Computed values

crystal & space group & system & functional & remark & result & expt. \\
\hline
ordered NaLiS$_{0.5}$Se$_{0.5}$ & No. 99 & - & PBEsol & - & orientationally averaged electronic relative permittivity ε$_r$,∞ 4.279; mean long-wavelength refractive index 2.069; double refraction (n$_e$ − n$_o$) -0.028 & - \\
KRbAg$_2$ZrTe$_4$ & No. 3 & - & PBEsol & doubtful & orientationally averaged electronic relative permittivity ε$_r$,∞ 6.674; mean long-wavelength refractive index 2.583 & - \\
Rb2NaAgTiSe4 & C222 & - & r²SCAN & - & orientationally averaged electronic relative permittivity ε$_r$,∞ 4.150; mean long-wavelength refractive index 2.037 & - \\
AgBiO$_2$ & No. 12 & - & PBEsol & - & orientationally averaged electronic relative permittivity ε$_r$,∞ 6.461; mean long-wavelength refractive index 2.542 & - \\
ordered Sc$_{0.375}$In$_{0.375}$Al$_{0.25}$N & No. 10 & - & PBEsol & - & orientationally averaged electronic relative permittivity ε$_r$,∞ 8.486; mean long-wavelength refractive index 2.913 & - \\
Cs2SnCl3Br & I4mm & - & GAM & doubtful & orientationally averaged electronic relative permittivity ε$_r$,∞ 3.285; mean long-wavelength refractive index 1.813 & - \\
Mg$_4$N$_2$Se & No. 63 & - & PBEsol & doubtful & orientationally averaged electronic relative permittivity ε$_r$,∞ 7.152; average κ$_L$ at room temperature 4.041 W/(m K); orientation-averaged phonon thermal conductivity at room temperature for isotopically pure material 4.104 W/(m K); mean long-wavelength refractive index 2.674 & - \\
ordered Ga$_{0.5}$Al$_{0.5}$N & No. 8 & +2.25% strain applied along the [100] axis & r²SCAN+D4 & - & orientationally averaged electronic relative permittivity ε$_r$,∞ 4.803; mean long-wavelength refractive index 2.192 & Ga0.5Al0.5N (alloy, P63mc): electronic permittivity 4.4 (film, in the basal plane, infrared ellipsometry) \\
Na$_2$YAgI$_5$Br & No. 1 & - & r²SCAN & - & orientationally averaged electronic relative permittivity ε$_r$,∞ 3.566; mean long-wavelength refractive index 1.888 & - \\
FrCs$_5$H$_2$F$_4$ & No. 12 & - & r²SCAN+D3(BJ)-ATM & - & orientationally averaged electronic relative permittivity ε$_r$,∞ 2.493; mean long-wavelength refractive index 1.579 & - \\
ZnAlSbTe & No. 160 & +2% strain applied along the [1$\bar{1}$00] axis & PBEsol & doubtful & orientationally averaged electronic relative permittivity ε$_r$,∞ 10.59; mean long-wavelength refractive index 3.254 & - \\
Sr$_2$Hf$_3$S$_8$ & No. 12 & - & r²SCAN & - & orientationally averaged electronic relative permittivity ε$_r$,∞ 5.628; mean long-wavelength refractive index 2.372 & - \\